First-principles data

Measurements on TlBi2 (P6/mmm) find a band gap of 0 eV (a metal, no gap). We ran DFT-r2SCAN on TlBi2 [Cmmm] and found that its calculated energy gap is 0.00 eV.